{"compound": "Zr0.9Ti0.1S3", "space_group": "P21/m", "system": "random substitutional alloy", "method": "r2SCAN+rVV10", "atomic volume [A^3/atom]": 20.7}
{"compound": "MoTe2", "space_group": "P21/m", "method": "r2SCAN+rVV10", "atomic volume [A^3/atom]": 26.1, "expt.": "MoTe2 (P63/mmc): volume 24.96 Å³/atom (diffraction)"}
{"compound": "insoluble anhydrite (CaSO4)", "method": "r²SCAN", "atomic volume [A^3/atom]": 12.7, "expt.": "volume 12.71 Å³/atom (diffraction)"}
{"compound": "CdSe0.114S0.886", "space_group": "F-43m", "system": "random alloy", "method": "r2SCAN+rVV10", "atomic volume [A^3/atom]": 25.4}
{"compound": "Pd0.75Rh0.25Te", "space_group": "P63/mmc", "system": "random alloy", "method": "r²SCAN", "atomic volume [A^3/atom]": 21.3}
{"compound": "CH3N5OZn", "space_group": "Pbcm", "method": "r2SCAN+rVV10", "atomic volume [A^3/atom]": 9.6, "expt.": "volume 9.96 Å³/atom (293 K, diffraction)"}
{"compound": "Ge0.629Pb0.371Te", "space_group": "Fm-3m", "system": "random substitutional alloy", "method": "r2SCAN+rVV10", "remark": "The cell didn't keep the structure that is given, since the atoms of one kind of site moved 0.16 Å together, so its values are those of a distorted form", "atomic volume [A^3/atom]": 30.2}
{"compound": "ZnAs2", "space_group": "P21/c", "method": "r²SCAN", "atomic volume [A^3/atom]": 23.2, "expt.": "volume 23.29 Å³/atom (diffraction)"}